compound	space group	case	functional	atomic volume [Å^3/atom]	measured
MgZnIn	F-43m	-	DFT (r2SCAN)	21.6	-
Ag2HgSnSTe3	Cm	at 6 GPa	PET-OMat-S (machine-learned potential)	27.7	-
Ag5Sr	F-43m	at 2 GPa	PET-OMat-S (machine-learned potential)	20.8	Ag5Sr (P6/mmm) at ambient pressure: volume 21.47 Å³/atom (diffraction)
Hg3MgSe2Te2	R3m	-	hybrid DFT (HSE06)	31.7	-
InGa4N2As3	R3m	at 1.5 GPa	DFT (r2SCAN)	18.6	-
AlInPAs	R3m	+1% biaxial strain in the (0001) plane	N12	23.9	-
Cu2As	Fm-3m	-	r2SCAN+SOC	15.1	Cu2As (P4/nmm): volume 14.21 Å³/atom (diffraction)
Ga2Ag2LaSr	P-3m1	-	r2SCAN+SOC	25.2	-
Y8Si5C	I-4	-1.2% biaxial strain in the (001) plane	hybrid DFT (HSE06)	22.7	-
ZnCdAt4	P2/m	-	r2SCAN+D3(BJ)	37.0	-
Rb2Na2SeTe	P4mm	-	DFT-PBEsol	33.3	-
GaYCO	R-3m	-	DFT (r2SCAN)	13.7	-